First-principles data

We ran r2SCAN + spin-orbit coupling on tetragonal Zr4FePt intermetallic [I422] and found that its μ_orb of Zr (spins ∥ a) is -0.006 Bohr magnetons and its μ_orb of Pt (spins ∥ a) is 0.023 Bohr magnetons.
When recoil-free γ-ray resonance absorption by gold-197 in orthorhombic Ba7Au2In2 intermetallic [Cmmm] is calculated with r²SCAN, the quadrupole splitting ΔEQ of Au is -1.40 mm/s, the electric field gradient Vzz at Au is -12.8 ×10²¹ V/m² and the asymmetry parameter η of the Au EFG tensor is 0.46.
We ran r2SCAN + spin-orbit coupling on tetragonal Ti2CoIr2PdAl2 [P-4m2] and found that its MAE density is -1.08 MJ/m³ and its E_MAE is -0.76 meV per magnetic atom.
When cubic Cm [Fm-3m] is calculated with r²SCAN, the energy of the lowest-lying plasmon is 12.06 eV.
When CaAu2Zn2In [P-3m1] is calculated with r²SCAN, the electric field gradient Vzz at Au is 19.0 ×10²¹ V/m² and the asymmetry parameter η of the Au EFG tensor is 0.00.
We ran r²SCAN on Zr2CoAu [Amm2] and found that its mean spins by Hirshfeld partitioning (Co) is 1.16 μB.
We ran r2SCAN + spin-orbit coupling on tetragonal Fe2Zn3 intermetallic [I4/mmm] and found that its Fe orbital magnetic moment (spin quantization axis along c) is 0.051 Bohr magnetons and its μ_orb of Fe (spins ∥ a) is 0.060 Bohr magnetons.
We ran r²SCAN on ZrVAl [Imma] and found that its Curie point Tc is 752 K, its mean-field estimate of the ordering temperature is 1180 K, its θCW is -28 K and its magnon band width is 485 meV.
We ran r²SCAN on a random mixed crystal of (GdxLa1−x)2Sn2O7 (x = 0.625) [Fd-3m] and found that its ΔE_mix is 1.2 meV per atom, its interaction parameter of mixing Ω_mix is 0.027 eV per shared site and its net spin magnetization is 0.00 Bohr magnetons per atom.
When recoil-free γ-ray resonance absorption by iridium-193 in monoclinic CaY3Ir intermetallic [P21/m] is calculated with r²SCAN, the quadrupole splitting ΔEQ of Ir is -3.76 mm/s, the electric field gradient Vzz at Ir is -23.4 ×10²¹ V/m² and the asymmetry parameter η of the Ir EFG tensor is 0.51.
We ran r2SCAN+U on trigonal cobalt fluoride (CoF3) [P3121] and found that its atomic volume is 14 Å3/atom. In the lab, CoF3 (R-3c) shows a volume of 12.09 Å³/atom (diffraction).
When hexagonal iron cobalt silicide (FeCoSi) [P-62m] is calculated with r2SCAN + spin-orbit coupling, the Fe orbital magnetic moment (spin quantization axis along c) is 0.062 Bohr magnetons and the μ_orb of Fe (spins ∥ a) is 0.044 Bohr magnetons.